## Co3PtSi8 in C2/m, on the lattice of Co3NiSi8
RPBE results
calculated Eg: 0.00 eV

## tetragonal HgCdS₂ in No. 115
AM05 results
energy relative to the R3m ordering: 1.511 meV/atom

## tetragonal caesium lead iodide in No. 140, +3.6% strain along [100], no Poisson relaxation
rSCAN results
hole effective mass (harmonic mean over directions): 0.210 m_e

## trigonal YAlO₃ in No. 156
PET-OMAD-S+D3(BJ) (machine-learned potential) results
volume: 11.4 Å³/atom
lab value: YAlO3 (P63/mmc): volume 12.34 Å³/atom (diffraction)